L12 FePd3 (space group Pm-3m) | vdW-DF-cx | net magnetic moment μ: 1.07 μB per atom [measured: saturation moment per atom = 1 μB (Cu3Au type, approximate value)]
hexagonal CrH | PBE+D3 | cell volume per atom: 6.5 Å³/atom
orthorhombic VAgK$_{2}$S$_{4}$ (space group Fddd) | r²SCANh | a: 5.813 angstrom | unit cell dimension b: 13.023 angstrom | unit cell dimension c: 22.255 angstrom [measured: a = 5.807, b = 12.939, c = 22.296 Å (diffraction, on the paper's own axes)]
orthorhombic NaBF$_{4}$ | LAK | cell volume per atom: 11.1 Å³/atom [measured: volume = 12.11 Å³/atom (diffraction)]
tetragonal YNaTe$_{4}$O$_{10}$ (space group P4$_{2}$/nbc) | DFT (PBEsol) | cell volume per atom: 16.7 Å³/atom [measured: volume = 16.82 Å³/atom (298 K, diffraction)]
NaH (space group Fm-3m) | OFR2 | E$_{form}$: -0.26 eV atom⁻¹ [measured: formation enthalpy = -56.27 kJ/mol (powder, 298.15 K, National Bureau of Standards evaluation of thermochemical measurements)]
triclinic Mo$_{2}$K$_{2}$O$_{7}$ (space group P$\bar{1}$) | B3LYP | a: 7.072 angstrom | unit cell dimension b: 7.403 angstrom | unit cell dimension c: 7.750 angstrom | lattice angle α: 81.21 deg | unit cell parameter beta: 69.32 deg | unit cell angle ∠(a, b): 85.75 deg
cubic Al$_{20}$Ti$_{2}$La (space group Fd$\bar{3}$m) | DFT (PBEsol) | longitudinal sound velocity: 7.32 km/s | transverse acoustic velocity: 4.44 km/s | Debye temperature: 567 K